compound & space group & case & method & remark & highest phonon wavenumber at q = 0 (without LO–TO splitting) [cm-1] & observed \\
\hline
tetragonal cesium perrhenate & I4$_{1}$/amd & - & DFT-PBE & without LO-TO splitting & 959 & - \\
CaTiO$_{3}$ (calcium titanate) & Pm-3m & - & PET-OMat-S+D3(BJ) (machine-learned potential) & without LO-TO splitting & 584 & - \\
B2 GaRu & - & - & PET-MAD-S 1.6 (machine-learned potential) & without LO-TO splitting & 211 & - \\
Ge$_{3}$Hf$_{3}$N$_{8}$ & R3 & - & DFT-PBEsol & without LO-TO splitting & 831 & - \\
hcp rhenium & - & under biaxial strain of +0.75% in the (0001) plane & DFT-PBEsol & without LO-TO splitting & 111 & - \\
CuAu-type BiLi & - & - & DFT-PBE & without LO-TO splitting & 260 & - \\
MoCrS4 & P-6m2 & +1.2% biaxial strain in the (0001) plane & DFT (LDA) & without LO-TO splitting & 499 & - \\
In2PAs & P-4m2 & +4.5% uniaxial strain along [001] & RPBE & without LO-TO splitting & 269 & - \\
MoS$_{4}$Ti & P-6m2 & - & PBE+D3(BJ) & without LO-TO splitting & 446 & - \\
TiSi & Cmmm & +2.25% shear strain between [010] and [001] & DFT-PBEsol & without LO-TO splitting & 365 & - \\
AuHf$_{2}$ & I4/mmm & - & DFT-PBE & without LO-TO splitting & 161 & - \\
BGaNSb & P-6m2 & cell parameters taken from AlBNSb & PBE+D3(BJ) & without LO-TO splitting & 937 & - \\
GeSi3 & R3m & -2% biaxial strain in the (0001) plane & Tersoff (force field) & without LO-TO splitting & 542 & Si0.75Ge0.25 (diamond-type random alloy, Fd-3m): highest zone-centre phonon 502 cm⁻¹ (film, 300 K, Raman scattering) \\
Mg$_{3}$SeTe$_{2}$ & P3m1 & - & DFT-PBEsol & without LO-TO splitting & 301 & - \\
CsAsF$_{6}$ (cesium hexafluoroarsenate) & R-3 & - & DFT-PBEsol & without LO-TO splitting & 660 & - \\
C$_{5}$Si$_{5}$SnZr & Cm & - & MACE-MPA-0 (machine-learned potential) & without LO-TO splitting & 766 & - \\
LaNi$_{2}$PbS$_{6}$ & Fm-3m & - & DFT-PBE & without LO-TO splitting & 369 & - \\
GeSn & P6$_{3}$mc & uniaxial strain ∥ [11-20]: +1.6%, transverse dimensions constant & PET-OMat-S (machine-learned potential) & without LO-TO splitting & 218 & - \\
CeB6 & Pm-3m & +0.5% uniaxial strain along [111] & DFT-PBE & without LO-TO splitting & 1298 & unstrained CeB6 (Pm-3m): highest zone-centre phonon 1271 cm⁻¹ (single crystal, 300 K, Raman scattering) \\
As$_{7}$GaIn$_{6}$ & R3m & - & PET-MAD-S 1.6 (machine-learned potential) & without LO-TO splitting & 252 & - \\
ZnSnO$_{3}$ (zinc metastannate) & R3m & - & SevenNet-l3i5+D3(BJ) (machine-learned potential) & without LO-TO splitting & 526 & - \\
SSeZn$_{2}$ & P3m1 & +2% uniaxial strain parallel to [11-20] & DFT-PBEsol & without LO-TO splitting & 328 & - \\
SnHgSeTe & R3m & - & rVV10 & without LO-TO splitting & 116 & - \\
hexagonal lanthanum oxide & - & under biaxial strain of +3% in the (0001) plane & DFT-PBE & without LO-TO splitting & 423 & unstrained La2O3 (P-3m1): highest zone-centre phonon 408 cm⁻¹ (single crystal, Raman spectroscopy) \\
Cd2Hg2ZnTe5 & Imm2 & - & PET-OMat-S (machine-learned potential) & without LO-TO splitting & 165 & - \\
Ge$_{3}$Si$_{5}$ & Cm & -0.75% uniaxial strain parallel to [100] & GFN1-xTB (tight binding) & without LO-TO splitting & 442 & - \\
BrCs$_{3}$I$_{2}$ & P4/mmm & (001) biaxial strain, ε$_{∥}$ = +1.5%, ε$_{⊥}$ = 0 & DFT-PBEsol & without LO-TO splitting & 84 & - \\
Br$_{4}$CuGa & P2/m & - & MACE-MPA-0+D3(BJ) (machine-learned potential) & without LO-TO splitting & 218 & - \\
Cl$_{3}$Sb$_{3}$Sr$_{2}$Zr$_{2}$ & Amm2 & - & PET-OMAD-S (machine-learned potential) & without LO-TO splitting & 268 & - \\
Li$_{2}$O$_{6}$SnTe & R3 & - & DFT-PBE & without LO-TO splitting & 721 & - \\
IrPtW$_{6}$ & P4/mmm & - & MACE-MPA-0 (machine-learned potential) & without LO-TO splitting & 116 & - \\
MnNi$_{2}$Pt & R-3m & - & PET-OMat-S (machine-learned potential) & not the ground state; without LO-TO splitting & 284 & - \\